DFT results

At the AFQMC level, CaSnSiO5 [C2/c, monoclinic] (r2SCAN-optimized structure) (remark: in a supercell of 16 atoms, carried to the infinite crystal by the RPA) shows a mean atomic volume of 12 Å³/atom. In experiments on it, the volume is 12.13 Å³/atom (300 K, diffraction).